Simulation summary

When MgV2O6 (C2/m) is measured, the highest zone-centre phonon is 922 cm⁻¹ (monoclinic brannerite-type, powder, 300 K, Raman). At the r2SCAN level, MgV2O6 (C2/m) (remark: without LO-TO splitting) shows a highest phonon wavenumber at q = 0 (without LO–TO splitting) of 1015 cm⁻¹.